DFT results

compound; symmetry; system; theory; result; measured
Ba6O18PtTi5; P3m1; element: Pt; PBEsol+U+V (U and V by linear response); largest atomic magnetic moment from PBEsol+U+V 0.00 Bohr magnetons; -
As4Sn3; P-43m; -; r2SCAN+rVV10; "ρ 5.65 g/cm3; energy above the convex hull of competing phases 14 meV atom⁻¹; E_coh per atom 3.30 eV per atom"; -
HfCoGa; P-62m; -; r²SCAN; formation energy -0.51 eV per atom; -
antiperovskite OPbSr3(100) surface; -; -; r²SCAN; surface energy γ 0.83 J/m^2; -
ordered AgGaTe1.5S0.5(11-1) surface; C2; -; r2SCAN+rVV10; surface energy γ 0.43 J/m^2; -
BiTaO4; P-1; interstitial Zn; the study of a defect (r2SCAN, against HSE06's band edges); "ΔE_f of the defect at midgap under optimal growth conditions for its formation 1.50 eV; formation energy of the interstitial with the Fermi level at midgap, referenced to the pure element 0.61 eV"; -
Cs2Cu2Te4Ti; C222; -; r2SCAN+rVV10; K_0 28 GPa; -
scheelite-type barium molybdate(VI); -; -; r2SCAN+U; K_0 63 GPa; bulk modulus = 56 GPa (scheelite, high-pressure synchrotron powder X-ray diffraction)
Al3BC3; P63cm; -; r²SCAN; total magnetic moment per atom 0.00 Bohr magnetons per atom; -
ordered CuIn0.5Ga0.5Te2; I-4; -; r²SCAN; formation energy -0.35 eV per atom; -
Rb4SiS4; P42/nmc; -; r2SCAN+rVV10; theoretical energy gap 3.21 eV; -
Na6MgTi3Si2O8(PO4)4; P1; -; G0W0@r2SCAN; theoretical smallest vertical QP gap minus fundamental QP gap (G₀W₀ without e–h interaction) 0.01 eV; -
MgS3Zn2; Cc; -; r²SCAN; theoretical energy gap 3.12 eV; -
Ruddlesden-Popper HfO4Sr2; -; -; r2SCAN+rVV10; average volume per atom 15.1 Å³ per atom; -
O6WZn3; R3; -; r2SCAN+rVV10; "ρ 7.45 g/cm3; energy above the convex hull of competing phases 50 meV atom⁻¹; E_coh per atom 4.98 eV per atom"; -
NiAs-type AlAs; P63/mmc; (11-22) surface; r2SCAN+rVV10; work function 5.09 eV; -